When As1 In3 Sb2 (space group P6_3mc) is calculated with PET-OMat-S (machine-learned potential), the volume is 34.2 Å³/atom.
When Zr5Hg (space group P4/mmm) is calculated with DFT (LDA), the lowest optical phonon at the zone centre (negative if imaginary) is 51.93 cm⁻¹.
When ZnTe (space group F-43m) is calculated with HSEsol, the calculated band gap is 2.10 eV. Experiment gives it a band gap of 2.25 eV (sphalerite, at Γ).
We ran DFT-PBEsol on O4 Ra3 Sr3 Te2 (space group P-1) (remark: without LO-TO splitting) and found that its highest zone-center phonon frequency is 425 cm-1.
When Mo1 N4 Zn3 (space group I-42m) is calculated with PET-OMat-S (machine-learned potential), the bulk modulus is 136 GPa.
We ran rVV10 on monoclinic As2Se3 and found that its volume is 26.7 Å³/atom. In the lab, it shows a volume of 25.62 Å³/atom (diffraction).
When Mg4 Pd1 Tl1 (space group I422) is calculated with DFT-HSE06, the volume is 21.3 Å³/atom.
When C1 Co1 Mg1 Ni2 (space group P4/mmm) is calculated with PBEsol+DMFT, the largest lasting moment of a d shell in the paramagnet is 0.350 μB, the largest instantaneous moment of a d shell is 1.426 μB and the mass enhancement of the quasiparticles is 1.474.
When B4 Nb1 (space group Immm) is calculated with DFT-r2SCAN, the formation energy is -0.09 eV/atom.
We ran DFT-HSE06 on Ag2 Al1 B1 Se3 Te1 (space group P1) (remark: doubtful: it includes the strain energy of another functional's geometry) and found that its energy of mixing from Ag2AlBSe4 and Ag2AlBTe4 in the I-4 structure is 12.72 meV/atom.
When Al2 Fe1 Ir2 Ni1 Ti2 (space group P-4m2) is calculated with DFT-HSE06, the volume is 13.2 Å³/atom.
When ordered In0.75Ga0.25P0.25As0.75 (space group P3m1) is calculated with PET-OMat-S (machine-learned potential) (remark: without LO-TO splitting), the highest zone-center phonon frequency is 299 cm-1.